Volume: theory against experiment

### C4H5O4NS (P-1)
| source | value | notes |
|---|---|---|
| expt. | 10.29 Å³/atom | 150 K, diffraction |
| HSE06+D3 | 10.06 Å³/atom | calculated |
| PET-OMat-S+D3(BJ) (machine-learned potential) | 10.3 Å³/atom | calculated |
| DFT (LDA) | 9.15 Å³/atom | calculated |

### MgCuSn (F-43m)
| source | value | notes |
|---|---|---|
| expt. | 20.09 Å³/atom | diffraction |
| DFT (r2SCAN) | 19.65 Å³/atom | calculated |
| DFT-PBEsol | 19.44 Å³/atom | calculated |
| DFT-PBE | 20.32 Å³/atom | calculated |

### Cs2UAs2O9 (Pmmn)
| source | value | notes |
|---|---|---|
| expt. | 19.07 Å³/atom | 293 K, diffraction |
| DFT (r2SCAN) | 19.39 Å³/atom | calculated |

### C5H5N3S3 (C2/c)
| source | value | notes |
|---|---|---|
| expt. | 12.66 Å³/atom | 294 K, diffraction |
| HSE06+D3 | 12.23 Å³/atom | calculated |

### La5C2Cl9 (P-1)
| source | value | notes |
|---|---|---|
| expt. | 24.48 Å³/atom | diffraction |
| DFT (r2SCAN) | 24.97 Å³/atom | calculated |

### LaRu4B4 (P42/n)
| source | value | notes |
|---|---|---|
| expt. | 12.68 Å³/atom | diffraction |
| DFT (r2SCAN) | 12.67 Å³/atom | calculated |
| DFT-PBE | 12.8 Å³/atom | calculated |

### C15 ThOs2
| source | value | notes |
|---|---|---|
| expt. | 19.13 Å³/atom | diffraction |
| expt. | 19.04 Å³/atom | diffraction |
| DFT-PBE | 19.19 Å³/atom | calculated |
| PET-OMat-S (machine-learned potential) | 19.26 Å³/atom | calculated |
| DFT-PBEsol | 18.56 Å³/atom | calculated |

### NaMoP2O7 (P21/c)
| source | value | notes |
|---|---|---|
| expt. | 12.38 Å³/atom | diffraction |
| r2SCAN+U | 12.53 Å³/atom | calculated |

### Tl2TeI6 (P21/c)
| source | value | notes |
|---|---|---|
| expt. | 40.12 Å³/atom | diffraction |
| hybrid DFT (HSE06) | 42.15 Å³/atom | calculated |
| DFT (r2SCAN) | 42.4 Å³/atom | calculated |
| DFT-PBEsol | 38.96 Å³/atom | calculated |

### C6H18N4O6 (P21/c)
| source | value | notes |
|---|---|---|
| expt. | 8.77 Å³/atom | 295 K, diffraction |
| r2SCAN+rVV10 | 8.07 Å³/atom | calculated |

### hexagonal ZnIn2S4 (P-3m1)
| source | value | notes |
|---|---|---|
| expt. | 22.63 Å³/atom | diffraction |
| HSE06+D3 | 22.33 Å³/atom | calculated |
| PET-OMat-S+D3(BJ) (machine-learned potential) | 23.2 Å³/atom | calculated |
| r2SCAN+D3(BJ) | 23.05 Å³/atom | calculated |

### PdCr(NH3)4O4 (I41/amd)
| source | value | notes |
|---|---|---|
| expt. | 9.30 Å³/atom | diffraction |
| r2SCAN+rVV10 | 9.06 Å³/atom | calculated |